[DFT-PBE] Heusler Cu2InY: ΔEf = -0.34 eV atom⁻¹
[hybrid DFT (HSE06)] CdPtO3 (cadmium platinum oxide) (space group P6322, #182): net spin moment = 0.00 μ_B/atom
[r²SCAN+rVV10] MnPdAs (manganese palladium arsenide) (space group F-43m, #216): theoretical density = 7.48 g/cm³, signed distance to the hull of all other phases (positive above) = 69 meV per atom, atomisation energy per atom = 4.05 eV atom⁻¹, density of states at the Fermi level = 0.32 per eV per atom
[r²SCAN+rVV10] Rb3Au3Sb2 (rubidium gold antimonide) (space group R-3m, #166): negative of the reaction energy for O2 uptake = 5.37 eV per molecule, O2 mass uptake (step 1) = 2.2 %
[r²SCAN+U+rVV10] BaGaMnO5Sr (space group Cm, #8): ΔEf = -2.60 eV atom⁻¹
[DFT (r2SCAN)] AgAsH4S4 (space group C2): theoretical density = 2.85 g/cm³, signed distance to the hull of all other phases (positive above) = 65 meV per atom, atomisation energy per atom = 2.80 eV atom⁻¹
[DFT (r2SCAN)] LaYSnI2 (lanthanum yttrium tin iodide) (space group P2/m, #10): V/N = 39.5 Å³/atom
[DFT (r2SCAN)] delafossite CuN2Nb: V/N = 12.4 Å³/atom
[r²SCAN+U fit to orders, Monte Carlo] CrCl (chromium chloride) (space group P4/nmm, #129), transition: Néel: Néel temperature from energy mapping = 618 K
[DFT (r2SCAN)] Li6BeMoO6F2 (space group Fm-3m): incompressibility = 140 GPa
[r²SCAN+U] Co3TiO6 (cobalt titanium oxide) (space group R3, #146): V/N = 9.9 Å³/atom
[r²SCAN+rVV10] Tl2ZnBr4 (thallium zinc bromide) (space group Pnma, #62): V/N = 32.1 Å³/atom
[a learned potential, in random cells that it relaxed and DFT didn't] intermetallic LaZnSn (space group P-6m2, #187), pair: Sn Zn: MLIP ordering energy (MLIP-relaxed cells, no DFT relaxation) = 95 meV per atom
[r²SCAN+U] Li2MnCrO4 (lithium manganese chromium oxide) (space group P-1, #2): largest local moment = 3.32 μB, spontaneous magnetization = 0.00 T, energy gain of the FM state over the most stable alternative spin configuration = -47 meV per magnetic atom
[DFT (r2SCAN)] YMn3O5 (space group P21/m): computed energy band gap = 0.94 eV
[r²SCAN+rVV10] BiIS (space group I41md, #109): V/N = 34.0 Å³/atom [lab value: BiIS (Pnma): volume 29.62 Å³/atom (diffraction)]
[DFT (r2SCAN)] ordered ZrBr1.5Cl0.5 (space group Pm, #6): electronic dielectric permittivity εel (r2SCAN meta-GGA) = 10.14
[DFT-PBE] TiFe2 (space group Fd-3m), no spin: theoretical density = 7.22 g/cm³, atomisation energy per atom = 5.26 eV atom⁻¹, density of states at the Fermi level = 1.82 per eV per atom
[DFT (r2SCAN)] BKS6Si2 (space group P1, #1): ΔEf = -0.87 eV atom⁻¹
[hybrid DFT (HSE06)] KCu3Se2 (potassium copper selenide) (space group C2/m, #12): computed energy band gap = 1.04 eV
[a learned potential, which relaxed it where DFT didn't] Ni3SnP6 (nickel tin phosphide) (space group C2/c, #15): MLIP-relaxed volume = 16.57 Å³/atom, formation energy ΔEf predicted by a machine-learned interatomic potential (MLIP) for its own relaxed structure = -0.312 eV atom⁻¹, energy above hull (E_hull) from relaxation with only a machine learning interatomic potential = 77 meV per atom
[DFT-PBE] intermetallic V3Ir5 (space group Amm2, #38): V/N = 14.0 Å³/atom
[r²SCAN+rVV10] LuAcCl6 (lutetium actinium chloride) (space group C2, #5): net spin moment = 0.00 μ_B/atom
[DD-RSH-CAM with spin-orbit coupling] ordered Rb1.5K0.5NaP (space group P-3m1, #164): computed energy band gap = 1.28 eV